Calculated properties

## HfSnO4 (space group P-3m1)
LDA results
volume per atom: 13 Å3/atom

## diamond-cubic Ge (space group Fd-3m)
PET-MAD-S 1.6 (machine-learned potential) results
volume per atom: 23 Å3/atom
observed: volume = 22.63 Å³/atom (298 K, diffraction)